PBE predicts that hexagonal LaH<sub>2</sub>F (P6/mmm, no. 191) (ε_[11-20] = -2%, uniaxial) has a calculated E<sub>gap</sub> of 2.27 eV. vdW-DF-cx gives trigonal Ru<sub>2</sub>Pt (P-3m1, no. 164) (keeping the Ru<sub>2</sub>Co lattice) a calculated E<sub>gap</sub> of 0.00 eV. HSE06 predicts that ScInAlN3 (P3m1) (-0.75% uniaxial strain along [11-20]) has a calculated E<sub>gap</sub> of 2.45 eV. SCAN predicts that Zn2PbP2 (P-4m2) has a calculated E<sub>gap</sub> of 0.00 eV. RPBE predicts that tetragonal LaPd<sub>2</sub>Si<sub>2</sub> (I4/mmm, no. 139) has a calculated E<sub>gap</sub> of 0.00 eV. In the lab, it shows a band gap of 0 eV (a metal, no gap). PBEsol predicts that a sheet of Re3Te2Se2Br has a calculated E<sub>gap</sub> of 0.86 eV. HSE06@PBE predicts that Sr2HfZrO6 (P21/c) (+2.4% biaxial strain in the (001) plane) has a calculated E<sub>gap</sub> of 5.48 eV. LAK predicts that Ba2LaRuO6 (P-1) (+2% uniaxial strain along [100]) has a calculated E<sub>gap</sub> of 1.31 eV. r2SCAN predicts that hexagonal In<sub>2</sub>GaAlO<sub>6</sub> (P-6m2, no. 187) ((0001) in-plane biaxial strain of -1.5%) has a calculated E<sub>gap</sub> of 2.64 eV. PBE predicts that cubic HfZrPt<sub>4</sub> (F-43m, no. 216) has a calculated E<sub>gap</sub> of 0.00 eV. HSE06 gives rhombohedral ScCrO<sub>3</sub> (scandium chromite) (R3c, no. 161) a calculated E<sub>gap</sub> of 4.16 eV. PBEsol gives a sheet of NiCl2 a calculated E<sub>gap</sub> of 0.90 eV. PBE gives tetragonal Cu<sub>6</sub>TaNbSe<sub>8</sub> (P-42m, no. 111) a calculated E<sub>gap</sub> of 1.46 eV. PBEsol predicts that monoclinic RuSnBa2O6 (#12) has a calculated E<sub>gap</sub> of 0.00 eV. vdW-DF-C09 predicts that cubic ZrNF (zirconium nitride fluoride) (F-43m, no. 216) has a calculated E<sub>gap</sub> of 3.13 eV. LDA predicts that α-cesium perrhenate (I4<sub>1</sub>/amd, no. 141) has a calculated E<sub>gap</sub> of 4.12 eV.